{"formula": "Mg₂NCl (magnesium nitride chloride)", "sg": "R-3m, No. 166", "xc": "LDA", "calculated lowest direct bandgap [eV]": 2.411}
{"formula": "Zn₃Hg₅Se₄Te₄", "sg": "Cm, No. 8", "xc": "HSE", "calculated lowest direct bandgap [eV]": 0.181}
{"formula": "In₂AlP₂As", "sg": "Cm, No. 8", "case": "using the In₂GaP₂As cell parameters", "xc": "GW (G₀W₀@r2SCAN)", "calculated lowest direct bandgap [eV]": 1.776}
{"formula": "Rb2O", "sg": "Pnma", "case": "on the lattice of K2O", "xc": "GGA-PBEsol", "calculated lowest direct bandgap [eV]": 2.851}
{"formula": "delta-GaSe", "sg": "P63mc", "case": "+2.4% uniaxial strain along [1-100]", "xc": "SOGGA11", "calculated lowest direct bandgap [eV]": 1.410, "experiment": "GaSe (P63mc): band gap 3.0 eV (film, 2 layers, 77 K, scanning tunnelling spectroscopy)"}
{"formula": "calcium silver antimonide (CaAgSb)", "sg": "Pnma, No. 62", "xc": "r2SCAN+D4+SOC", "remark": "doubtful: the gap is so narrow that the bands may be crossed or inverted", "calculated lowest direct bandgap [eV]": 0.542}
{"formula": "cesium beryllium arsenide (CsBe₄As₃)", "sg": "P4/mmm, No. 123", "case": "using the CsBe₄P₃ cell parameters", "xc": "r²SCAN", "calculated lowest direct bandgap [eV]": 1.028}
{"formula": "KAsHf₂O₆", "sg": "Amm2, No. 38", "case": "P = 3 GPa", "xc": "PBE0@PBE", "calculated lowest direct bandgap [eV]": 6.045}
{"formula": "Hf₅SSe₉", "sg": "P3m1, No. 156", "xc": "r2SCAN+D3(BJ)", "calculated lowest direct bandgap [eV]": 1.567}
{"formula": "Ga2SiSe", "sg": "I-42d", "case": "+1.5% shear strain between [100] and [001]", "xc": "GGA-PBEsol", "calculated lowest direct bandgap [eV]": 0.948}
{"formula": "lead beryllium zinc selenide (PbBeZnSe₃)", "sg": "P3m1, No. 156", "xc": "B3LYP", "calculated lowest direct bandgap [eV]": 1.964}
{"formula": "strontium calcium sulfide (SrCa₃S₄)", "sg": "Cmmm, No. 65", "xc": "GGA-PBEsol", "calculated lowest direct bandgap [eV]": 2.180}
{"formula": "barium copper oxide (BaCu₂O₂)", "sg": "I4₁/amd, No. 141", "xc": "HSE", "calculated lowest direct bandgap [eV]": 2.727}
{"formula": "MgIn₂Se₄ (magnesium indium selenide)", "sg": "I-4, No. 82", "xc": "HSE", "calculated lowest direct bandgap [eV]": 2.366, "isotropic shear modulus μ (Hill approximation) [GPa]": 15.62, "polycrystalline Young's modulus (Hill) [GPa]": 39.62, "C11 [GPa]": 38.43, "C12 [GPa]": 21.89, "C13 [GPa]": 23.08}
{"formula": "Cs2LiInCl6", "sg": "Fm-3m", "xc": "vdW-DF-cx", "calculated lowest direct bandgap [eV]": 2.610}
{"formula": "C₁₄H₂₄Ge₂", "sg": "C2/m, No. 12", "xc": "HSE06+D3", "calculated lowest direct bandgap [eV]": 5.815, "hole effective mass (harmonic mean over directions) [m_e]": 2.798}